Calculated properties

According to r²SCAN, manganese cobalt germanide (Mn3Co2Ge5) (P2/m) has a calculated bandgap energy of 0.00 eV.
According to r2SCAN+rVV10, manganese zinc antimonide (Mn2Zn3Sb4) (P2_1) has a volume of 21.9 Å3/atom.
According to r²SCAN, niobium nickel silicide (Nb3NiSi2) (Pmm2) has a net magnetization of 0.00 μB/atom.
At the r²SCAN level, Ag2HfGeO5 (Pnma) shows an E_form of -1.91 eV per atom.
According to r²SCAN, gallium boride (Ga2B) (P-3m1) has an E_form of 0.27 eV per atom.
According to a learned potential, on a structure that the potential relaxed and DFT didn't, tantalum osmium phosphide (Ta2OsP) (P4_2/n) has a V_MLIP (MLIP-relaxed geometry, not DFT-relaxed) of 15.15 Å3/atom, an E_f (MLIP energy and geometry, not DFT-relaxed) of -0.560 eV per atom and a machine-learned force field energy above the hull of competing phases (MLFF-optimised geometry, not optimised by DFT) of 132 meV atom⁻¹.
At the r2SCAN+U level, LiFeSi2O6 (I-42d) (remark: the magnetic order is undecided) shows a net magnetization of 0.00 μB/atom.
At the r²SCAN level, lithium silver vanadium oxide (LiAg2VO4) (P4_2/mcm) shows a calculated bandgap energy of 1.28 eV.
According to r²SCAN, Cs2Au2Hg intermetallic (I4/mmm) has a net magnetization of 0.00 μB/atom.
At the r2SCAN+rVV10 level, MnBi intermetallic (P4/nmm) shows a maximum local magnetic moment of 4.22 μ_B, a μ_0M_s of 0.82 T, an absolute DOS spin polarization at EF of 100 % and a magnetic energy difference ΔE = E_other − EFM (lowest-energy other order) of 10 meV per magnetic atom. Measurements on MnBi (P63/mmc) find an ordered moment of 3.5 μB (single crystal, for Mn, 300 K, single-crystal neutron diffraction). Measurements on MnBi (hexagonal, P63/mmc) find a saturation magnetisation of 0.779 T.
At the r2SCAN+U level, NiRuSbO6 (110) (Cmmm) (remark: may be polar) shows a specific surface energy of 1.39 J/m^2.
At the r²SCAN level, strontium tantalum copper arsenide (SrTaCu2As3) (P-4m2) shows a calculated bandgap energy of 0.00 eV.
According to r2SCAN+DMFT at 600 K, paramagnetic, strontium ruthenium niobium oxide (Sr2RuNbO6) (P-62c) has a maximum DMFT instantaneous local moment √⟨m_z²⟩ of 1.25 μ_B and a largest long-time local moment (z component, paramagnetic DMFT) of 0.00 μ_B.
At the r²SCAN level, InWN3 (I212121) shows an E_form of -0.15 eV per atom.
At the r2SCAN+U level, strontium titanium oxide (SrTi3O4) (P-3m1) shows a calculated bandgap energy of 0.00 eV.
At the r²SCAN level, technetium ruthenium antimonide (Tc5RuSb) (P2_1/m) shows a net magnetization of 0.00 μB/atom.